Calculated properties

formula	symmetry	case	method	average volume per atom [Å³/atom]	experimental value
GaCl2I	P-1, No. 2	P = 2 GPa	r2SCAN+D3(BJ)	28.0	-
Y3AsTe2	P-3m1, No. 164	-0.75% (0001) biaxial strain	DFT (r2SCAN)	27.5	-
copper(I) dicyanamide	Cmcm, No. 63	-	HSE06+D3	14.5	-
antiperovskite Ba3SnO	Pm-3m, No. 221	-	DFT (r2SCAN)	32.6	volume = 32.34 Å³/atom (diffraction)